{"formula": "Pb4SnS4Se", "sg": "R-3m", "case": "+2% biaxial strain in the (0001) plane, other dimensions held", "xc": "vdW-DF-cx", "energy difference ΔE with respect to the unstrained lattice [meV/atom]": 7.971, "⟨σ_∥⟩ (tension positive) [GPa]": 2.416}
{"formula": "GaLi2BSe4", "sg": "#82", "xc": "GGA-PBEsol", "computed bandgap energy [eV]": 2.45}
{"formula": "Zn2Ni2NbTi", "sg": "#164", "xc": "r²SCAN", "cell length a [Å]": 4.254, "c [Å]": 5.114, "mass density [g/cm^3]": 8.058, "average nearest-neighbor distance [Å]": 2.490}
{"formula": "Ni2ZrSi2", "sg": "#139", "case": "-2.25% biaxial strain in the (110) plane, other dimensions held", "xc": "HSE", "lowest optical phonon frequency at Γ (imaginary shown as negative) [cm^-1]": 182.8}
{"formula": "Al2Ga3P2As3", "sg": "#160", "xc": "r²SCAN", "volume [A^3/atom]": 21.8}
{"formula": "IrLaSiC", "sg": "#129", "xc": "HSEsol", "computed bandgap energy [eV]": 0.00}
{"formula": "La2STeH2", "sg": "P-3m1", "xc": "GGA-PBEsol", "volume [A^3/atom]": 19.5}
{"formula": "Mg2SiGeO6", "sg": "#12", "xc": "HSE", "volume [A^3/atom]": 8.6}
{"formula": "InO (indium monoxide)", "sg": "#139", "xc": "MS2", "volume [A^3/atom]": 18.2}
{"formula": "SnZnBeSiAs4", "sg": "#82", "xc": "r²SCAN", "volume [A^3/atom]": 22.0}
{"formula": "NiCoTe4", "sg": "#14", "xc": "vdW-DF-cx", "remark": "doubtful: it includes the strain energy of another functional's geometry", "enthalpy of mixing ΔH_mix from the Pa-3 end members NiTe2 and CoTe2 [meV/atom]": -2.142}
{"formula": "In4NSbAs2", "sg": "#25", "xc": "r²SCAN", "volume [A^3/atom]": 26.0}
{"formula": "Zr4N", "sg": "Cmmm", "xc": "r²SCAN", "DOS near E_F (about ±0.2 eV) [states/eV per atom]": 0.582, "Drude plasma energy ħω_p averaged over directions [eV]": 2.671, "directionally averaged resistivity–mean free path product [10⁻¹⁶ Ω m²]": 23.21}
{"formula": "Ga2Te5 (digallium pentatelluride)", "sg": "#87", "xc": "LDA", "formation energy [eV atom⁻¹]": -0.20}
{"formula": "Ge2PtS2Te", "sg": "#156", "xc": "HSEsol+SOC", "computed bandgap energy [eV]": 0.00}
{"formula": "rhombohedral bismuth(III) telluride", "xc": "r²SCAN+D3(BJ)", "volume [A^3/atom]": 35.0, "experiment": "volume = 33.95 Å³/atom (diffraction)"}